{"formula": "Ag2CuSbTe4", "sg": "I-42m", "case": "compare: mixture", "xc": "LDA", "volume in LDA [Å³ per atom]": 29.29, "formation energy in LDA [eV per atom]": 0.041}
{"formula": "C49 HfSi2", "sg": "Cmcm", "case": "compare: mixture", "xc": "LDA", "volume in LDA [Å³ per atom]": 15.51, "formation energy in LDA [eV per atom]": -0.670, "expt.": "volume 16.23 Å³/atom (diffraction)"}